Calculated properties

## ZrWC2 (P-6m2)
PET-OMAD-S (machine-learned potential) results
V/N: 11.2 Å³ per atom

## platinum, -1.2% biaxial strain in the (001) plane
MACE-MPA-0 (machine-learned potential) results
V/N: 15.6 Å³ per atom
lab value: unstrained Pt (Fm-3m): volume 15.09 Å³/atom (diffraction)

## ZrTa3C4 (Pm-3m)
PBEsol results
V/N: 11.3 Å³ per atom

## sodium telluride (Fm-3m), at 6 GPa
PBEsol results
V/N: 26.2 Å³ per atom
lab value: Na2Te (Fm-3m) at ambient pressure: volume 32.42 Å³/atom (diffraction)

## borane (Pm-3m)
PBEsol results
V/N: 5.5 Å³ per atom
lab value: BH3 (P21/c): volume 9.92 Å³/atom (diffraction)

## Li3Au (Fm-3m), -3% uniaxial strain along [001]
LDA results
V/N: 14.4 Å³ per atom
lab value: unstrained Li3Au (Fm-3m): volume 15.64 Å³/atom (diffraction)

## bcc rubidium, at 6 GPa
r²SCAN results
V/N: 48.1 Å³ per atom
lab value: Rb (Im-3m) at ambient pressure: volume 88.14 Å³/atom (77 K, diffraction)

## strontium digallide (P6/mmm)
r²SCAN results
V/N: 25.7 Å³ per atom

## rocksalt titanium carbide (Fm-3m)
PET-OMAD-S (machine-learned potential) results
V/N: 9.9 Å³ per atom
lab value: volume 10.13 Å³/atom (diffraction)

## AlB2-type niobium diboride (P6/mmm), -1% uniaxial strain along [0001]
r²SCAN results
V/N: 9.2 Å³ per atom

## NaNbS2 (P63/mmc)
PBEsol results
V/N: 17.5 Å³ per atom
lab value: volume 17.81 Å³/atom (diffraction)

## AuSb2 (Pa-3), at 4 GPa
PBEsol results
V/N: 23.7 Å³ per atom
lab value: AuSb2 (Pa-3) at ambient pressure: volume 24.60 Å³/atom (diffraction)

## 2H-silicon carbide
PBE results
V/N: 10.5 Å³ per atom
lab value: volume 10.34 Å³/atom (diffraction)

## strontiofluorite (strontium fluoride)
MS2 results
V/N: 16.3 Å³ per atom
lab value: volume 15.54 Å³/atom (diffraction)

## NaCl-type tin arsenide, at 1.5 GPa
r²SCAN results
V/N: 23.3 Å³ per atom

## antifluorite potassium telluride
PET-OMAD-S (machine-learned potential) results
V/N: 44.2 Å³ per atom
lab value: volume 45.15 Å³/atom (diffraction)

## hexagonal close-packed lutetium, +1% biaxial strain in the (0001) plane
r²SCAN results
V/N: 29.4 Å³ per atom
lab value: unstrained Lu (P63/mmc): volume 29.50 Å³/atom (diffraction)

## YAlN2 (P3m1)
PBEsol results
V/N: 14.1 Å³ per atom

## PbSb2O6-type strontium metaantimonate (P-31m)
PBE results
V/N: 15.1 Å³ per atom
lab value: volume 14.35 Å³/atom (294 K, diffraction)

## germanium
LDA results
V/N: 22.8 Å³ per atom
lab value: volume 22.64 Å³/atom (298 K, diffraction)

## cubic boron nitride
RPBE results
V/N: 6.0 Å³ per atom
lab value: volume 5.91 Å³/atom (diffraction)

## NbW (Cmme)
PBEsol results
V/N: 16.5 Å³ per atom

## YHg (Pm-3m)
LDA results
V/N: 23.9 Å³ per atom
lab value: volume 24.96 Å³/atom (diffraction)

## Heusler ZrCu2Al (Fm-3m)
r²SCAN results
V/N: 14.9 Å³ per atom